Computed values

LDA predicts that the Ti2Ta3Mo4 (110) surface (I4/mmm, tetragonal) has a specific surface energy of 2.68 J/m².

r2SCAN+rVV10 predicts that the AgZnGaSe3 (110) surface (I-42d, tetragonal) has an IE (semilocal DFT) of 5.69 eV and a semi-local DFT electron affinity (EA) of 4.64 eV.

r2SCAN+rVV10 gives Ca2Ga3Si (Pmm2, orthorhombic) a shear modulus of 48 GPa and an elastic modulus of 114 GPa.

r2SCAN+rVV10 gives the Bi2In4Se9 (201) surface (P21/m, monoclinic) (remark: perhaps lowered by a distortion) a specific surface energy of 0.42 J/m².

r2SCAN gives the Mo2Zn9Ga3 (10-10) surface (P-3m1, trigonal) a work function Φ of 4.24 eV.

r2SCAN predicts that Ba24Bi15NbO64 (R3m, rhombohedral) has a ΔEf of -1.99 eV per atom.

RPBE gives the LiSn3Se4 (101) surface (I4/mmm, tetragonal) a specific surface energy of 0.10 J/m².

HSE06 gives SiCCl3F3 (P21/c, monoclinic) a net magnetic moment μ of 0.00 Bohr magnetons per atom.

r2SCAN gives a neutral O vacancy in Zr6Si2O15 (Cm, monoclinic) (O-rich conditions) a defect formation enthalpy ΔHf of 5.98 eV.

r2SCAN predicts that LaAlSi2 (P-3m1, trigonal) has a shear modulus of 42 GPa and an elastic modulus of 107 GPa.

r2SCAN predicts that ordered Hg0.25Zn0.75O (Pm, monoclinic) has a volume per atom of 13.1 Å^3/atom.

G₀W₀@r2SCAN gives ordered GaTe0.5Se0.5 (P-6m2, hexagonal) (start: r²SCAN) a lowest direct QP gap from one-shot GW starting from r2SCAN of 1.24 eV and a r2SCAN-based G0W0 direct–fundamental gap difference of 0.00 eV. In experiments on GaTe0.5Se0.5 (alloy, monoclinic, C2/m), the band gap is 1.8 eV (nanostructure, photoluminescence).

DD-r2SCANH with spin-orbit coupling predicts that ZnIn2SnO6 (R3, rhombohedral) has a calculated band gap Eg of 3.94 eV.

r2SCAN+U predicts that a neutral Mn vacancy in K6MnF8 (Fm-3m, cubic) has a net moment change per monovacancy (ΔM_vac) of -7 μB.

r2SCAN gives Ba3Ta6Si4O26 (P-62m, hexagonal) a net magnetic moment μ of 0.00 Bohr magnetons per atom.

r2SCAN+rVV10 gives the Ca3SnTe4 (201) surface (Cmmm, orthorhombic) a specific surface energy of 0.42 J/m².